[PBEsol] Pt-Cu compound PtCu (R-3m), at the lattice parameters of PtAg: average Fermi velocity = 7.219 10⁵ m/s
[LDA] InBPAs (P3m1), +0.8% biaxial strain in the (10-10) plane: N(E) within ~0.2 eV of E_F = 0.094 states/eV per atom, elastic strain energy = 1.336 meV/atom, half-trace of the in-plane stress tensor (compression negative) = 1.611 GPa
[PBE] Sc2InAlO6 (scandium indium aluminum oxide) (R3) (remark: doubtful): hole effective mass (harmonic mean over directions) = 1.871 m₀
[WC] cubic perovskite CaO3Zr: V/N = 13.7 Å^3/atom; vs experimental value: volume 12.99 Å³/atom (diffraction)
[GFN1-xTB (tight binding)] w-BN (P63mc): computed direct band gap = 9.659 eV; vs experimental value: BN (hexagonal (layered), P63/mmc): smallest direct gap 6.42 eV (film, 300 K, photocurrent excitation spectroscopy)
[r2SCAN] YAlO3 (yttrium aluminum oxide) (R32): lowest Γ-point phonon frequency excluding acoustic modes (imaginary reported as negative) = 124.4 1/cm
[GW (G₀W₀@PBE)] tetragonal BaO3Ti, uniaxial [001] strain of +1.6%, laterally clamped: computed direct band gap = 3.967 eV; vs experimental value: unstrained BaO3Ti (tetragonal, P4mm): smallest direct gap 3.13 eV (single crystal, 298 K, from k^2 extrapolation, optical absorption edge)
[MACE-MPA-0 (machine-learned potential)] MnP-type GePt (Pnma), biaxially strained by -1.2% in the (001) plane: V/N = 16.6 Å^3/atom; vs experimental value: unstrained GePt (Pnma): volume 16.14 Å³/atom (diffraction)